First-principles data

- half-Heusler MgAuSn, pressurized to 4.5 GPa: PBE atomic volume 21.7 Å^3/atom [expt.: MgAuSn (F-43m) at ambient pressure: volume 21.95 Å³/atom (diffraction)]
- orthorhombic tin zinc oxide Sn3ZnO4 [#25], Pmm2 atomic arrangement with 45% mixed pairs: LDA atomic volume 16.7 Å^3/atom
- Sr2RuGeO6 [I4/m]: MACE-MPA-0 (machine-learned potential) atomic volume 12.1 Å^3/atom
- rhombohedral titanium molybdenum carbide Ti4MoC5 [#166], uniaxially strained by +1.5% along [0001]: PBE atomic volume 10.3 Å^3/atom
- Fe5Ni3 [C222], +1% biaxial strain in the (001) plane: SevenNet-0 (machine-learned potential) atomic volume 11.5 Å^3/atom
- orthorhombic intermetallic Pd3Fe [#59]: MEAM (force field) atomic volume 14.3 Å^3/atom
- trigonal ordered In0.5Ga0.5Sb [#156], uniaxially strained by -1% along [11-20]: PET-OMat-S (machine-learned potential) atomic volume 33.2 Å^3/atom
- monoclinic Ga3AsP2O12 [#5], +1.6% equibiaxial strain in (001): CHGNet 0.3.0 (machine-learned potential) atomic volume 14.4 Å^3/atom
- orthorhombic lanthanum thorium tungsten boride LaThW2B8 [#38], -1.5% equibiaxial strain in (001): r2SCAN+D3(BJ)-ATM+SOC atomic volume 11.1 Å^3/atom
- AlB2-type NbB2: r2SCAN+rVV10 atomic volume 9.3 Å^3/atom
- tetragonal gold cadmium tin telluride Au2CdSnTe4 [#121], pressurized to 1 GPa: PBEsol atomic volume 31.7 Å^3/atom
- wurtzite AlSb [P63mc]: PET-OMAD-S (machine-learned potential) atomic volume 29.1 Å^3/atom [expt.: AlSb (F-43m): volume 28.86 Å³/atom (diffraction)]
- C2Ge3Si7 [Cm]: r²SCAN atomic volume 17.7 Å^3/atom
- monoclinic cobalt nickel silicide Co3NiSi8 [#12], -1.5% equibiaxial strain in (100): PBE atomic volume 12.7 Å^3/atom
- L11 PtCu [#166]: PBE atomic volume 14.0 Å^3/atom
- trigonal Cd4Zn2S5Te [#156]: Stillinger-Weber (force field) atomic volume 24.5 Å^3/atom
- HfTiO4 [C2/m], -3% uniaxial strain along [010]: PET-OMAD-S (machine-learned potential) atomic volume 12.5 Å^3/atom
- rhombohedral intermetallic ScNbCo2Bi2 [#160]: PBEsol atomic volume 18.8 Å^3/atom
- TaNbSe5 [Pmm2]: PBEsol (remark: doubtful: it relaxed to a cell whose proportions differ from the given one's by over 8%) atomic volume 30.9 Å^3/atom
- rhombohedral ordered In0.5Al0.5P0.5Sb0.5 [#160]: r2SCAN+D3(BJ) atomic volume 27.1 Å^3/atom
- Sn2BiTaO6 [Pmm2]: PBEsol atomic volume 16.4 Å^3/atom
- orthorhombic Ba2SiO4: r2SCAN+D3(BJ) atomic volume 15.8 Å^3/atom [expt.: volume 15.84 Å³/atom (diffraction)]
- monoclinic intermetallic Ni3Al4 [#12]: EAM (force field) atomic volume 13.9 Å^3/atom
- AlB2-type MgB2 [#191]: PET-OMAD-S (machine-learned potential) atomic volume 9.5 Å^3/atom [expt.: volume 9.68 Å³/atom (diffraction)]